At the rev-vdW-DF2 level, Sn2AsI (Pmc21) (-0.8% uniaxial strain along [001]) shows a volume of 31.5 Å³/atom. At the DFT (PBEsol) level, Na₃AgH₄O₄ (#8) shows a shortest distance from Ag to its first shell of neighbours of 2.399 Å and a longest distance from Ag to its first shell of neighbours of 2.617 Å. According to optB88-vdW, GaB₂PAs₂ (#156) has a formation energy of 0.03 eV/atom. At the r2SCAN+rVV10 level, CsCNS (#62) (+1.2% [010]/[001] shear strain) shows a calculated band gap of 4.59 eV. When PdS2 (Pbca) is measured, the formation enthalpy is -18.7 kcal/mol (298 K). At the DFT (PBE) level, PdS₂ (#141) (remark: doubtful) shows a formation energy of 0.13 eV/atom. Experimentally, AlN (P63mc) has a band gap of 6.2 eV (wurtzite, 300 K, direct). According to PBEsol0, AlN has a calculated smallest direct gap of 6.182 eV. Experiment gives unstrained CuGaO2 (delafossite) an optical gap of 3.6 eV (direct absorption edge). At the DFT (PBEsol) level, 2H delafossite CuGaO₂ ((0001) plane strained biaxially by +3%) shows a calculated band gap of 0.80 eV. At the PET-OMat-S+D3(BJ) (machine-learned potential) level, Cs₂YAgCl₆ (#123) (P4/mmm chemical order, 33% hetero-pairs) shows an energy relative to the Fm-3m order of 51.47 meV/atom. In experiments on SiO2 (P42/mnm), the optical gap is 8.75 eV (single crystal, 290 K, optical absorption threshold). At the PBE0 level, low cristobalite (SiO₂) shows a calculated smallest direct gap of 8.086 eV. As measured, unstrained MnB2 (P6/mmm) has a volume of 7.92 Å³/atom (diffraction). According to DFT (PBE), MnB₂ (#191) ((11-20) plane strained biaxially by -1.2%) (remark: not the ground state) has a volume of 7.4 Å³/atom. At the PET-OMat-S (machine-learned potential) level, Hf₃Ti₂Ga₃ (#193) ((0001) plane strained biaxially by -0.8%) shows an energy relative to the unstrained cell of 2.239 meV/atom and a mean in-plane stress, positive in tension of -2.488 GPa. According to DFT (LDA), γ-TiH (P42/mmc) (at 10 GPa) has a volume of 8.8 Å³/atom. According to DFT (PBE), Sc5InN6 (C2/m) (remark: doubtful: it includes the strain energy of another functional's geometry) has a formation energy of -1.54 eV/atom. At the DFT (PBE) level, VMn₂BAs (#63) shows a lattice constant a of 3.237 Å, a lattice constant b of 9.146 Å and a lattice constant c of 8.047 Å. According to DFT (PBEsol), Ti2Ta (P3m1) has a lattice constant a of 4.556 Å, a lattice constant c of 11.27 Å, a density of 9.074 g/cm³ and a mean distance to the nearest neighbour of 2.725 Å. At the PET-MAD-S 1.6 (machine-learned potential) level, cubic Li₃Bi shows a volume of 18.7 Å³/atom. At the DFT (PBE) level, NiCu (Amm2) shows a calculated band gap of 0.00 eV. According to PBE+U, HfZr₂TiO₈ (#111) (at 7.5 GPa) has a volume of 10.7 Å³/atom. At the PET-OMat-S (machine-learned potential) level, InBAlAs₃ (#8) shows a formation energy of -0.09 eV/atom. According to PET-OMat-S (machine-learned potential), WPt (#123) (-3% strain applied along the [110] axis) has an energy relative to the unstrained cell of 8.361 meV/atom and a uniaxial stress, positive in tension of -5.621 GPa. According to PET-OMAD-S+D3(BJ) (machine-learned potential), SnSiS₄ (#10) has a shear modulus (Hill average) of 29.48 GPa, a Young's modulus (Hill average) of 73.47 GPa and a Poisson's ratio (Hill average) of 0.246. According to GFN1-xTB (tight binding), Co₂NiSi₆ (#164) (remark: without LO-TO splitting) has a highest zone-center phonon of 365 cm-1. At the DFT (LDA) level, PbZnSSe (#187) (remark: doubtful) shows an electron effective mass of 0.61 m_e. According to PET-OMAD-S (machine-learned potential), WCrO₆ (#35) (+1.8% [010]/[001] shear strain) has an energy relative to the unstrained cell of 0.618 meV/atom and a shear stress of 0.847 GPa.